Computed values

Within r2SCAN meta-GGA, antiperovskite Ca3SnO in Pm-3m (+1.5% biaxial strain in the (001) plane) is found to have an energy relative to the unstrained cell of 3.869 meV/atom and a mean in-plane stress, positive in tension of 1.896 GPa.
Within MACE-MPA-0 (machine-learned potential), InCuBr₄ in R3̄m, No. 166 is found to have an elastic constant C11 of 7.89 GPa, an elastic constant C12 of 17.63 GPa, an elastic constant C13 of 7.98 GPa, an elastic constant C33 of 8.73 GPa and an elastic constant C44 of 5.46 GPa.
WCo₂TeO₈ in P2, No. 3 was studied in SevenNet-l3i5 (machine-learned potential), where its lowest optical phonon at the zone centre (negative if imaginary) equals 105.8 cm⁻¹.
Measurements on unstrained HfO2 (P21/c) find a volume of 11.53 Å³/atom (diffraction). HfO₂ in P4₂/nmc, No. 137 (+1.5% uniaxial strain parallel to [100]) was studied in DFT (PBE), where its volume equals 11.5 Å³ per atom.
A two-dimensional crystal of CrOBr (in-plane ε_xx = ε_yy = +1.5%) was studied in optB86b-vdW, where its hole mass (harmonic mean over directions) equals 0.622 m_e and its largest spin moment on one atom equals 2.840 μB.
NaBr₂F in P4/mmm, No. 123 was studied in DFT (PBEsol), where its formation energy equals -1.31 eV per atom.
B1 CaTe (uniaxial strain ∥ [001]: +2%, transverse dimensions constant) was studied in DFT (PBEsol), where its lowest optical phonon at the zone centre (negative if imaginary) equals 138.6 cm⁻¹.
Within DFT (PBE), Sr2HfZrO6 in P4/mmm is found to have a formation energy of -3.32 eV per atom.